Task: estimate the r²SCAN+D4 result for monoclinic C9H3Cl2NO2S (C2/c).
Answer: cell volume per atom 13 Å^3/atom
When it is measured, the volume is 13.11 Å³/atom (120 K, diffraction).

Q: What does HSE06 give for monoclinic Ta4CuAgGa2 (Pm)?
A: The average DOS within approximately ±0.2 eV of the Fermi level is 0.323 states/eV per atom.